First-principles data

AuSbAsCl (P3m1, trigonal), at 6 GPa
functional: LDA
calculated bandgap energy: 0.00 eV

GaP (R-3m, rhombohedral), +1% biaxial strain in the (11-20) plane
functional: HSE06
calculated bandgap energy: 1.35 eV
experiment: unstrained GaP (F-43m): band gap = 2.26 eV (approximate)

V4Co7Ge6 (Im-3m)
functional: WC
calculated bandgap energy: 0.00 eV

ordered W₀.₇₅Mo₀.₂₅O₃ (I4mm, tetragonal), -0.8% uniaxial strain along [110]
functional: HSE06@PBE
calculated bandgap energy: 1.99 eV

W₂HfS₃Se₃, nanosheet
functional: r2SCAN
calculated bandgap energy: 0.42 eV

MgZn3O4 (I-42m), -0.75% biaxial strain in the (001) plane
functional: HSE06@PBE
calculated bandgap energy: 2.99 eV
experiment: Mg0.25Zn0.75O (alloy, wurtzite, P63mc): band gap = 3.8 eV (film, 300 K, optical absorption)

SnGe₂Si₃N₈ (Pm, monoclinic), -2% uniaxial strain along [100]
functional: HSE06@PBE
calculated bandgap energy: 3.97 eV

ordered Si₀.₅Ge₀.₅ (P3m1, trigonal)
functional: GW (G₀W₀@PBE)
calculated bandgap energy: 0.66 eV
experiment: Si0.5Ge0.5 (alloy, amorphous): optical gap = 1.45 eV (film, hydrogenated a-Si,Ge:H, about 50 at.% Ge, glow discharge, Tauc plot)

MgSO4 (Cmcm), -1.5% uniaxial strain along [010]
functional: PBE0@PBE
calculated bandgap energy: 8.74 eV

Cu₂VYSi₄ (P4mm, tetragonal)
functional: LDA
calculated bandgap energy: 0.00 eV

MnBaSe₂ (R-3m, rhombohedral), at 6 GPa
functional: revPBE
remark: doubtful: so small a gap may close between the k-points
calculated bandgap energy: 0.04 eV

Al₄PAs₂Sb (Pm, monoclinic), +2.4% uniaxial strain along [001], other dimensions held
functional: HSE06
calculated bandgap energy: 1.32 eV